First-principles data

[r2SCAN] AgZnGaSe₃ [Cc]: volume per atom = 24.2 Å^3/atom
[r2SCAN] Cd₂Ge₂As₃P [C2]: phononic thermal conductivity κ_ph parallel to the crystallographic a axis at 300 K from the BTE at the r2SCAN level = 7.03 W/m-K, lattice thermal conductivity along the b axis at 300 K (BTE, r2SCAN) = 7.22 W/m-K, κ_ph ∥ c (300 K, BTE, r2SCAN) = 7.29 W/m-K, Λ at κ_cum/κ_L = 0.5 (r2SCAN phonon BTE, 300 K) = 223.0 nm, average lattice thermal conductivity κ_L at 300 K without isotope scattering (Boltzmann transport equation, r2SCAN) = 7.30 W/m-K, relative weight of four-phonon processes in the scattering of heat-conducting phonons at 300 K (r2SCAN Boltzmann transport) = 11.5 %
[r2SCAN] MgCdZn₂O₄ [I4̄2m]: G-modulus = 35 GPa, Young's modulus = 96 GPa
[r2SCAN] DyNi2Ga [Pna21]: G-modulus = 42 GPa, Young's modulus = 114 GPa
[r²SCAN+rVV10] Ag₃HgI₃ [C2/m]: net spin moment = 0.00 μ_B/atom
[r2SCAN] CsCl-type LuRh: G-modulus = 56 GPa, Young's modulus = 148 GPa
[self-consistent phonons (a learned potential corrected by r²SCAN+rVV10, on DFT's structure as the potential relaxed it when warm)] AgZnInTe₃ [I4̄2d], temperature: 300: static frequency of the softest supercell mode at 300 K from SCPH with an r2SCAN-corrected MLIP = 16 1/cm, lowest static phonon frequency among unit-cell-doubling modes at 300 K from SCPH using an r²SCAN-corrected interatomic potential = 16 1/cm, static ω(Γ) of the lowest optical branch at T = 300 K (SCPH, ML potential corrected to r2SCAN) = 23 1/cm, static frequency of the lowest zone-center optical phonon, if polar, at 300 K (SCPH, r2SCAN-corrected potential) = 23 1/cm, anharmonicity measure σ at 300 K from SCPH with an r2SCAN+rVV10-corrected potential = 0.279, SCPH atomic volume at 300 K using an r2SCAN-corrected potential = 31.79 Å^3/atom
[r2SCAN] YHS [P6̄m2]: heat of formation = -1.78 eV atom⁻¹
[HSE06 with spin-orbit coupling where it matters, at 300 K] K₂Zn₂O₃ [P2₁/c]: n-type DOS effective mass m_d* at the HSE06 level = 0.31 m₀
[PBEsol] GaSi₂Sb [I4̄2d], temperature: 300: lattice thermal conductivity along the most conductive direction at 300 K from the Boltzmann transport equation with PBEsol = 44.59 W/m-K, average lattice thermal conductivity of the isotopically pure crystal at 300 K (BTE, PBEsol) = 44.88 W/m-K, 4ph share of the total scattering rate of heat-carrying phonons in a PBEsol phonon BTE calculation at 300 K = 16.7 %, mean free path at which the normalised cumulative κ_ph reaches 0.5 at 300 K in PBEsol BTE calculations = 492.3 nm, κ_L along a at 300 K (PBEsol, phonon BTE) = 44.59 W/m-K, lattice thermal conductivity along the b axis at 300 K from the Boltzmann transport equation with PBEsol = 44.59 W/m-K
[r2SCAN] ThAgSn₂ [I4/mmm]: volume per atom = 25.5 Å^3/atom
[PBEsol] TlY₅Te₄ [I4/m]: minimum eigenvalue of the electron-phonon resistivity tensor ρ_e-ph at 300 K = 35.60 uOhm cm, resistivity anisotropy ρ_max/ρ_min = 1.18, electron-phonon resistivity at 77 K in the Ziman approximation = 7.60 uOhm cm, phonon-limited TCR at 300 K = 0.349 % per K, Drude transport lifetime τ_tr at T = 300 K = 10.8 fs, plasma frequency (PBEsol) = 3.37 eV
[r²SCAN+rVV10] Li₂HgBi [I4/mmm], (213) facet: surface formation energy = 0.60 J/m²
[HSEsol, of the electrons alone, at long wavelengths] Rb4SnO3 [Pbca]: double refraction = 0.010, optical refractive index = 1.827
[HSE06] SrCa₂Ti₂O₇ [Cmc2₁]: heat of formation = -3.22 eV atom⁻¹
[HSE06+D3] tetradymite-type Bi₂Te₂Se, temperature: 300: largest eigenvalue of the κ_l tensor at 300 K (HSE06 + BTE) = 2.92 W/m-K, average isotopically pure lattice thermal conductivity at 300 K (BTE, HSE06) = 2.45 W/m-K, HSE06-BTE ratio of four-phonon to total scattering for heat-conducting modes at T = 300 K = 9.5 %, mean free path above which phonons carry half of the heat at 300 K (Boltzmann transport, HSE06) = 19.9 nm, lattice thermal conductivity along the a axis at 300 K from the Boltzmann transport equation with HSE06 = 2.92 W/m-K, κ_L along b at 300 K (BTE, HSE06) = 2.92 W/m-K; vs experiment: thermal conductivity = 1.35 W/(m K) (in the basal plane, 300 K, less the electrons' part, lattice part)
[r2SCAN] Ba₈ZrNb₁₉O₃₆ [P4/mmm]: G-modulus = 115 GPa, Young's modulus = 288 GPa
[DFT (HSE06)] Al2VO5 [Cmcm], start: HSE06: E_g (HSE06 starting point for G₀W₀) = 2.27 eV
[derived from AMSET without the carriers' screening of phonons (r²SCAN's bands fitted to HSE06's, with spin-orbit coupling), and from the phonons' Boltzmann equation (r²SCAN+rVV10)] Ga₄GeSb₂Se [I4̄2m]: dimensionless figure of merit at 600 K, optimized over hole concentration, with the phonon thermal conductivity scaled from 300 K = 0.343
[HSE06] PbGe₂O₆ [P4₂/mnm]: theoretical VBM–CBM gap = 1.86 eV
[r2SCAN] PrPt8P2 [C2/m]: heat of formation = -0.71 eV atom⁻¹
[r²SCAN+rVV10] Ag₂SnTe₂Se [Cmc2₁]: conduction-band density of states effective mass = 0.06 m₀, m*_DOS,h = 2.05 m₀, minimum energy separation to the next conduction band for states near the CBM = 0.71 eV, electron effective mass in the lightest direction = 0.05 m₀, heaviest principal electron mass = 0.11 m₀, energy separation between the CBM and the opposite-spin conduction band edge = 0.00 eV
[HSE06] zircon gadolinium orthovanadate: mean free path above which phonons carry half of the heat at 300 K (Boltzmann transport, HSE06) = 35.9 nm, HSE06-BTE ratio of four-phonon to total scattering for heat-conducting modes at T = 300 K = 6.0 %
[DD-r²SCANH with spin-orbit coupling] MgGa₂SiN₄ [I4̄2m]: theoretical VBM–CBM gap = 4.98 eV
[r2SCAN] LuScN2 [R-3m]: heat of formation = -2.10 eV atom⁻¹
[r2SCAN] MoGaGe [P3₂12]: G-modulus = 120 GPa, Young's modulus = 293 GPa
[r2SCAN] MgNiP [Pnma]: r2SCAN plasma frequency = 3.89 eV, ρ(300 K) for 8 nm × 8 nm wire from r2SCAN = 27.2 uOhm cm, ρ_ph(77 K) from Ziman's formula with r2SCAN = 4.61 uOhm cm, Drude mean free time of electrons at 300 K from the r2SCAN functional = 10.3 fs, phonon-limited TCR at 300 K = 0.372 % per K, r2SCAN electrical resistivity anisotropy ratio (max/min) = 4.33
[r2SCAN] CuHg₂GaS₄ [I4̄]: Λ at κ_cum/κ_L = 0.5 (r2SCAN phonon BTE, 300 K) = 25.0 nm, relative weight of four-phonon processes in the scattering of heat-conducting phonons at 300 K (r2SCAN Boltzmann transport) = 37.3 %
[HSE06] ZnSiAsP [I212121]: volume per atom = 20.3 Å^3/atom
[r2SCAN] beta-molybdenum diboride, (101̄1) facet: surface formation energy = 2.86 J/m²
[Boltzmann equation in r²SCAN+rVV10] ordered Hg₀.₅Zn₀.₅Se [P4̄m2]: κ_ph anisotropy ratio (max/min, 300 K, r2SCAN-BTE) = 1.87, minimum principal component of κ_ph(300 K) from the BTE at the r²SCAN level = 0.93 W/m-K, mode-averaged phonon linewidth normalized by frequency at 300 K in r2SCAN with van der Waals corrections = 5.2 %, average lattice thermal conductivity at 300 K from the Boltzmann transport equation with r2SCAN = 1.48 W/m-K
[HSE06] AlSiCN [Pmn2₁], temperature: 300, grain: 20: κ_L,c (300 K, BTE, HSE06) = 241.90 W/m-K